First-principles data

Within r2SCAN meta-GGA, NiZnAs2Te2 (Pmn21) is found to have an electronic density of states near the Fermi level (within about 0.4 eV) of 0.235 states/eV per atom. Within DFT (PBE), Mg2ZnO3 (010) (C2/m, no. 12) (9.1 Å film) is found to have a mean nearest-neighbour distance of 2.055 Å, a geometric slab thickness excluding atomic radii of 7.437 Å and a closest atom–atom distance of 2.006 Å. InSbSe3 (R3m, no. 160) was studied in PBE+D4, where its bulk modulus B0 equals 39 GPa. Ta4CrW3N8 (P3m1, no. 156) was studied in MS2 (remark: doubtful: it includes the strain energy of another functional's geometry), where its enthalpy of formation equals -0.69 eV atom⁻¹. Ga13C2 (0001) (R-3m, no. 166) (11.9 Å film) was studied in DFT (PBEsol), where its WF equals 3.79 eV. A sheet of Ge2SSe (Pmc21) (1 layer) was studied in DFT-LDA, where its calculated energy gap equals 1.40 eV. As measured, bulk Ge2SSe (alloy, Pnma) has a band gap of 1.38 eV (polarised absorption and photoreflectance). Within DFT (PBE), In2GaSb3 (010) (Imm2, no. 44) (20.7 Å film) (remark: doubtful: the gap is so narrow that the bands may be crossed or inverted) is found to have a calculated energy gap of 0.08 eV. L12 TiZn3 (111) (Pm-3m, no. 221) (11.1 Å film) was studied in DFT (PBEsol), where its mean nearest-neighbour distance equals 2.676 Å, its geometric slab thickness excluding atomic radii equals 8.847 Å and its closest atom–atom distance equals 2.631 Å. The (100) surface of PtNiSi (I-4m2) (5.8 Å film) was studied in r2SCAN meta-GGA, where its WF equals 4.91 eV. The (010) surface of FeCoB2 (P21/m) (9.0 Å film) was studied in DFT (PBE), where its net magnetization equals 0.26 μ_B/atom. Within DFT (PBEsol), the (11-20) surface of CdZnSe2 (P3m1) (6.2 Å film) is found to have a mean nearest-neighbour distance of 2.449 Å, a geometric slab thickness excluding atomic radii of 4.624 Å and a closest atom–atom distance of 2.372 Å. Within DFT-LDA, CoPtSi2 (010) (Pmc2_1, no. 26) (5.9 Å film) is found to have an electronic density of states near the Fermi level (within about 0.2 eV) of 0.464 states/eV per atom.